According to r2SCAN+rVV10, Sc3Zr2N5 (I4/mmm) has a computed bandgap energy of 0.00 eV.
At the r2SCANh level, Na2LiSrCa2Mg3Sb2PTe3 (Cm) shows a computed bandgap energy of 2.55 eV.
According to r²SCAN, the yttrium palladium oxide Y2Pd2O7 (Fd-3m) has a computed bandgap energy of 1.33 eV.
At the r2SCANh level, the indium gallium nitride InGa2N3 (Imm2) shows a computed bandgap energy of 1.75 eV.
According to r²SCAN, the platinum indium sulfide Pt3In2S2 (R-3m) has a computed bandgap energy of 0.00 eV.
At the DD-r2SCANH with spin-orbit coupling level, the zirconium tin oxide ZrSn2O6 (Pnnm) shows a computed bandgap energy of 4.66 eV.
According to r2SCAN+rVV10, Sr3PdH4O (P4/mmm) has a computed bandgap energy of 0.00 eV.
According to r²SCAN, Sc4NiIr2 (R-3m) has a computed bandgap energy of 0.00 eV.
According to HSE, orthorhombic calcium metagermanate perovskite has a computed bandgap energy of 3.85 eV.
At the r²SCAN level, orthorhombic NaTaO3 (Pnma) shows a computed bandgap energy of 3.23 eV. Experiment gives it a band gap of 4.0 eV (perovskite, powder, diffuse reflectance).
At the r²SCAN level, CaYTe2 (Fd-3m) shows a computed bandgap energy of 0.00 eV.
At the HSE level, K6Mg3As4S12 (P-43m) shows a computed bandgap energy of 2.64 eV.
At the r²SCAN level, Y4Zn3Ga intermetallic (R-3m) shows a computed bandgap energy of 0.00 eV.
At the HSE level, the calcium indium telluride Ca4In2Te5 (R-3m) shows a computed bandgap energy of 0.87 eV.
According to r2SCAN+rVV10, SbSeS5 (P1) has a computed bandgap energy of 1.78 eV.
According to r²SCAN, CsAsOF2 (P2_12_12_1) has a computed bandgap energy of 4.51 eV.
At the DD-RSH-CAM with spin-orbit coupling level, K2TaSbO6 (Fm-3m) shows a computed bandgap energy of 5.79 eV.
According to HSE, SbBO4 (I4_1/amd) has a computed bandgap energy of 3.68 eV.
At the HSE level, IrSiS (P21/c) shows a computed bandgap energy of 0.52 eV.
According to DD-r2SCANH, AlBO3 (aluminum orthoborate) (P6_322) has a computed bandgap energy of 7.49 eV.
At the HSE level, the mercury cadmium zinc sulfide Hg3Cd3Zn2S8 (R3m) shows a computed bandgap energy of 1.56 eV.
At the r2SCAN0 level, HfO2 (hafnium oxide) (Pnma) shows a computed bandgap energy of 7.46 eV. In the lab, HfO2 (phase not stated) shows a band gap of 5.5 eV.
According to PBE0, BaMg4SnBi2 intermetallic (R-3m) has a computed bandgap energy of 1.29 eV.
At the rev-vdW-DF2 level, CuAs2Te2 (R-3m) shows a computed bandgap energy of 0.00 eV.